First-principles data

Compound  Symmetry  System  Method  Average volume per atom [Å3/atom]  expt.
La2 O6 Sc1 Ti1  Fm-3m  -  MACE-MPA-0 (machine-learned potential)  13  -
Hg3 Se1 Te2  P3m1  -  PET-OMAD-S+D3(BJ) (machine-learned potential)  31  -
Hg3 Pb1 Te4  Cm  -  MACE-MPA-0 (machine-learned potential)  38  -
Ge6 Ta3 V7  P-62m  -  GGA-PBEsol  14  -
Co1 Ge6 Ni2  I4/mmm  -  MS2  15  -
O5 Sb1 Ta1  Pmmm  -  GGA-PBEsol  14  -
Hf1 Ni2 O6 Sn1  R3  -  PET-OMat-S (machine-learned potential)  12  -
Ge2 Sc2 Te5  P-3m1  +1.2% biaxial strain in the (0001) plane  DFT-LDA  28  -
Ta3NbN4O4  Cm  +3% biaxial strain in the (001) plane  MACE-MPA-0 (machine-learned potential)  15  -
ordered Hf0.5Ti0.5Si2  Amm2  -  GGA-PBEsol  15  -
perovskite RbMnF3  Pm-3m  -  PET-OMat-S+D3(BJ) (machine-learned potential)  16  -
layered hexagonal scandium nitride  -  -  DFT-LDA  13  ScN (Fm-3m): volume = 11.39 Å³/atom (diffraction)